Measurements on NbSe2 (P63/mmc) find a bulk modulus of 41 GPa. r²SCAN+rVV10 gives NbSe2 (C2/m) a K_0 of 43 GPa.

r2SCAN meta-GGA predicts that orthorhombic yttrium tungsten boride (Y3WB7) (Cmcm) has a K_0 of 178 GPa.

r2SCAN meta-GGA gives SrCu2O2 (I41/amd) a K_0 of 83 GPa.

r2SCAN meta-GGA gives orthorhombic barium aluminum oxide (Ba3AlO5) (Pnma) a K_0 of 77 GPa.

r2SCAN meta-GGA predicts that orthorhombic Mo-Fe-Co compound MoFe14Co (Cmmm) has a K_0 of 169 GPa.

r2SCAN meta-GGA gives monoclinic Ge5Te6 (C2/m) a K_0 of 36 GPa.

r²SCAN+rVV10 gives ZnC6O3NH14Cl (P-1) a K_0 of 15 GPa.

r2SCAN meta-GGA predicts that orthorhombic Mn-Fe compound Mn3Fe13 (Amm2) has a K_0 of 133 GPa.

Experimentally, Y2SiO5 (C2/c) has a bulk modulus of 108 GPa (polycrystal, impulse excitation). r2SCAN meta-GGA predicts that X2 phase Y2SiO5 has a K_0 of 99 GPa.

r²SCAN+U gives FeIn(BO3)2 (R-3) a K_0 of 185 GPa.

r2SCAN meta-GGA predicts that MnCo5Ga2 (R-3m) has a K_0 of 193 GPa.

DFT (PBEsol) predicts that orthorhombic niobium boride (Nb3B4) (Immm) has a K_0 of 289 GPa.

r2SCAN meta-GGA predicts that orthorhombic radium strontium zirconium oxide (RaSr23Zr4O32) (Cmmm) has a K_0 of 91 GPa.

r2SCAN meta-GGA gives hexagonal scandium tungsten silicide (ScWSi) (P-62m) a K_0 of 156 GPa.

r2SCAN meta-GGA gives MgZn2Te3 (Cc) a K_0 of 45 GPa.

r2SCAN meta-GGA gives monoclinic Mg2Te3O8 (C2/c) a K_0 of 50 GPa.

r2SCAN meta-GGA predicts that hexagonal indium aluminum nitride (InAl2N3) (P6_3mc) has a K_0 of 180 GPa.

r2SCAN meta-GGA predicts that Ta2Nb2C3 (R-3m) has a K_0 of 288 GPa.

r²SCAN+U gives monoclinic lanthanum magnesium titanium oxide (La2MgTiO6) (P2_1/c) a K_0 of 158 GPa.

r2SCAN meta-GGA predicts that tetragonal Ti-Nb-Al compound TiNbAl6 (P4/mmm) has a K_0 of 126 GPa.

r2SCAN meta-GGA gives trigonal Zn-Al compound ZnAl2 (P-3m1) a K_0 of 91 GPa.

r2SCAN meta-GGA predicts that orthorhombic barium gallium silicide (Ba4Ga3Si) (Pmm2) has a K_0 of 25 GPa.

r2SCAN meta-GGA predicts that orthorhombic tungsten nickel boride (W3NiB3) (Cmcm) has a K_0 of 352 GPa.

r2SCAN meta-GGA predicts that monoclinic calcium titanium oxide (Ca2Ti3O8) (C2/m) has a K_0 of 141 GPa.

r²SCAN+rVV10 gives tetragonal palladium telluride (PdTe) (P4_2/m) a K_0 of 89 GPa.

r2SCAN meta-GGA gives hexagonal Y-Mn-Os compound Y2MnOs3 (P6_3/mmc) a K_0 of 172 GPa.

r2SCAN meta-GGA predicts that MgLu2S4 thiospinel has a K_0 of 70 GPa.

In experiments on Mo2Ga2C (P63/mmc), the bulk modulus is 139 GPa (synchrotron X-ray diffraction in a diamond anvil cell). r2SCAN meta-GGA predicts that hexagonal molybdenum gallium carbide (Mo2Ga2C) (P6_3/mmc) has a K_0 of 166 GPa.

r2SCAN meta-GGA gives Ta3Nb (P4/mmm) a K_0 of 196 GPa.

r²SCAN+rVV10 gives cubic RuTeSe (P2_13) a K_0 of 137 GPa.

DFT (PBEsol) gives orthorhombic Ti3AsN (Cmcm) a K_0 of 189 GPa.

r²SCAN+rVV10 predicts that Ba2In2Bi3 (C2/m) has a K_0 of 30 GPa.